Simulation summary

Calculations on Ag2CuIn4 (C2/m, monoclinic) with MACE-MPA-0 (machine-learned potential) yield a ΔE_f of -0.01 eV/atom.

With r²SCAN+D3(BJ), we obtain for ordered SnS1.5Te0.5 (Pmc21, orthorhombic) a ΔE_f of -0.44 eV/atom.

With r2SCAN meta-GGA, we obtain for Hf12CoPt3 (Fm-3, cubic) a ΔE_f of -0.40 eV/atom.

Calculations on Zr2TiSi2 (P4/mbm) with DFT (PBEsol) yield a ΔE_f of -0.92 eV/atom.

Calculations on NbV4Fe5 (P4/mmm, tetragonal) with PET-OMat-S (machine-learned potential) yield a ΔE_f of -0.13 eV/atom.

Experimentally, Ga2S3 (Cc) has a formation enthalpy of -516 kJ/mol (298 K, thermochemical tables). Calculations on hexagonal Ga2S3 with r²SCAN+rVV10 yield a ΔE_f of -0.89 eV/atom.

With HSE06 hybrid DFT, we obtain for ordered In0.4Al0.6P0.8Sb0.2 (R3m, rhombohedral) a ΔE_f of -0.42 eV/atom.

With r2SCAN meta-GGA, we obtain for La2YIn3SeS5 (Cm, monoclinic) a ΔE_f of -1.62 eV/atom.

Calculations on Cu2CdGeSeTe3 (Cm, monoclinic) with r2SCAN meta-GGA yield a ΔE_f of -0.27 eV/atom.

Calculations on ScW5 (C2/m, monoclinic) with r²SCAN+rVV10 yield a ΔE_f of 0.13 eV/atom.

With DFT (PBEsol), we obtain for TiNi2Si2 (P4/nmm, tetragonal) a ΔE_f of -0.70 eV/atom.

With LAK, we obtain for ordered CsRbK0.5Na0.5As (P3m1, trigonal) (remark: doubtful: it includes the strain energy of another functional's geometry) a ΔE_f of -0.39 eV/atom.

Calculations on AgNbSe3 (Cmcm, orthorhombic) with DFT (PBEsol) yield a ΔE_f of -0.57 eV/atom.

With r2SCAN meta-GGA, we obtain for C14 Laves phase ScTc2 (P63/mmc) a ΔE_f of -0.34 eV/atom.

With PET-OMat-S (machine-learned potential), we obtain for SrPt4Sb6 (C2/c, monoclinic) a ΔE_f of -0.59 eV/atom.

Calculations on Ba2SrSn2Sb4 (C2/m) with DFT-LDA (remark: doubtful: it includes the strain energy of another functional's geometry) yield a ΔE_f of -0.72 eV/atom.

With vdW-DF3-opt1, we obtain for Cu2ZnGeS2Se2 (Pmn21) (remark: doubtful: it includes the strain energy of another functional's geometry) a ΔE_f of -0.43 eV/atom.

Calculations on ordered Cd0.25Hg0.75O (Pm, monoclinic) with rev-vdW-DF2 yield a ΔE_f of -0.56 eV/atom.

In experiments on Au2Al (phase not stated), the formation enthalpy is -25 kcal/mol (298 K). With r2SCAN meta-GGA, we obtain for Au2Al (Cmc21, orthorhombic) a ΔE_f of -0.32 eV/atom.

With PET-OMat-S (machine-learned potential), we obtain for a 2D sheet of TaSe3 (P21/m, monoclinic) (1 layer) (remark: doubtful: it includes the strain energy of another functional's geometry) a ΔE_f of -0.64 eV/atom.

With HSE06 hybrid DFT, we obtain for Y4RuCu2Zn (R-3m, rhombohedral) (remark: doubtful: it includes the strain energy of another functional's geometry) a ΔE_f of -0.36 eV/atom.

With DFT (PBEsol), we obtain for Mo2WNi3P3 (Amm2, orthorhombic) a ΔE_f of -0.60 eV/atom.

Calculations on Y3NiIn5 (P-62m, hexagonal) with vdW-DF-cx (remark: doubtful: it includes the strain energy of another functional's geometry) yield a ΔE_f of -0.52 eV/atom.

Calculations on Hf4FeGa (P4/mcc, tetragonal) with HSE06 hybrid DFT (remark: doubtful: it includes the strain energy of another functional's geometry) yield a ΔE_f of -0.08 eV/atom.

Calculations on Sr2ScZrO6 (P21/c, monoclinic) with DFT (PBEsol) yield a ΔE_f of -3.12 eV/atom.

In experiments on SnSe (Pnma), the formation enthalpy is -94.1 kJ/mol (298 K). With DFT (PBEsol), we obtain for SnSe (P21/m, monoclinic) (remark: doubtful: it includes the strain energy of another functional's geometry) a ΔE_f of -0.43 eV/atom.

With DFT (PBEsol), we obtain for Al2NP (Cm, monoclinic) a ΔE_f of -0.81 eV/atom.

With HSE06 hybrid DFT, we obtain for Nb4W2C5 (C2, monoclinic) a ΔE_f of -0.47 eV/atom.

Calculations on ordered Ba1.5Sr0.5RhH5 (Pmm2, orthorhombic) with HSE06 hybrid DFT yield a ΔE_f of -0.66 eV/atom.

Calculations on Pt4CuSn (C2/m, monoclinic) with r2SCAN meta-GGA yield a ΔE_f of -0.23 eV/atom.

With HSE06 hybrid DFT, we obtain for CaCoNiSi2 (I-4m2) (remark: doubtful: it includes the strain energy of another functional's geometry) a ΔE_f of -0.47 eV/atom.

Calculations on Ca4Mg2As2BiSb (Cm, monoclinic) with PET-OMAD-S+D3(BJ) (machine-learned potential) yield a ΔE_f of -0.98 eV/atom.